ordered Mg0.125Cd0.5Zn0.375S [P3m1, trigonal], +1.6% uniaxial strain along [0001] by DFT (LDA) -> theoretical min. direct gap 1.106 eV
ordered CdSe0.5Te0.5 [P-4m2, tetragonal] by GLLB-SC -> theoretical min. direct gap 1.215 eV
Rb2NaCoH6 (rubidium sodium cobalt hydride) [P-3m1, trigonal], +2.4% shear strain between [0001] and [1-100] by DFT (r2SCAN) -> theoretical min. direct gap 2.433 eV
TlVF8 (thallium vanadium fluoride) [Amm2, orthorhombic] by DSH -> theoretical min. direct gap 6.448 eV, median energy of optical excitations 11.31 eV
C10H7F2N3O [P-1, triclinic], at 0.5 GPa by r2SCAN+D3(BJ) -> theoretical min. direct gap 3.438 eV
NaMg2AlSeS3 [Cm, monoclinic], -2% biaxial strain in the (010) plane by mTASK -> theoretical min. direct gap 5.970 eV
PbLaAgSe3 (lead lanthanum silver selenide) [P2_1/m, monoclinic], on the lattice of BaLaAgSe3 by WC -> theoretical min. direct gap 0.998 eV
corundum-type indium oxide [R-3c, rhombohedral], +1.5% shear strain between [0001] and [1-100] by hybrid DFT (HSE06) -> theoretical min. direct gap 2.763 eV, strain energy Es 0.664 meV atom⁻¹, shear stress 1.003 GPa [experimental value: unstrained In2O3 (cubic bixbyite, Ia-3): band gap 2.7 eV (single crystal, photoemission)]
C9H14F6N2O4 [P2_1, monoclinic] by r2SCAN+D3(BJ) -> theoretical min. direct gap 5.353 eV
Mg2Hg4SSe5 [P3m1, trigonal], -3% biaxial strain in the (0001) plane by ωB97X -> theoretical min. direct gap 4.459 eV
Ga3Al4As4Sb3 [R3m, rhombohedral] by hybrid DFT (HSE06) -> theoretical min. direct gap 1.160 eV
ordered Y2Ga0.5Sc0.5N3 [C2/m, monoclinic] by GW (G₀W₀@r2SCAN) -> theoretical min. direct gap 2.115 eV